Computed values

Calculations on CaMg2As2 (P-3m1) with WC yield a me* of 0.37 m₀.
In experiments on TiO2 (I41/amd), the formation enthalpy is -938.7 kJ/mol, or -3.243 eV/atom (298 K, NIST-JANAF thermochemical tables). Calculations on anatase (TiO2) with r2SCAN yield an E_f of -3.37 eV per atom.
Experimentally, unstrained PtAl2 (Fm-3m) has a volume of 17.20 Å³/atom (diffraction). With PBEsol, we obtain for CaF2-type PtAl2 (ε_biax = +3% in the (110) plane) a volume of 17.4 A^3/atom.
With r2SCAN, we obtain for Ga2BP3 (No. 156) an E_f of -0.26 eV per atom.
With PET-OMAD-S (machine-learned potential), we obtain for Hf3MoN4 (No. 187) a B0 of 269 GPa.
With LAK, we obtain for fluorite-type AuIn2 (at 4 gigapascals) a density of electronic states g(E) within roughly 0.2 eV on either side of the Fermi level of 0.269 states/eV per atom and an average vF of 13.54 10⁵ m/s.
In experiments on unstrained MgO (rock-salt, Fm-3m), the band gap is 7.8 eV (approximate). Calculations on MgO (Fm-3m) (+1.12% shear strain between [001] and [110]) with PBE+D3(BJ) yield a calculated Eg (direct) of 4.377 eV.
In experiments on unstrained Os (P63/mmc), the volume is 13.99 Å³/atom (diffraction). With r2SCAN, we obtain for hcp Os (ε_biax = -1.6% in the (0001) plane) a volume of 13.7 A^3/atom.
With PBEsol, we obtain for ordered Ga0.5Al0.5N (No. 123) a calculated Eg (direct) of 2.202 eV.
With PBEsol, we obtain for CuS2 (No. 205) an E_f of -0.20 eV per atom.
Calculations on B3N2As (No. 119) (ε_biax = -1.6% in the (001) plane) with AM05 yield a calculated energy gap of 0.38 eV.
With r2SCAN+rVV10, we obtain for Ru2Ir (No. 164) a density of electronic states g(E) within roughly 0.2 eV on either side of the Fermi level of 0.873 states/eV per atom and an average vF of 6.132 10⁵ m/s.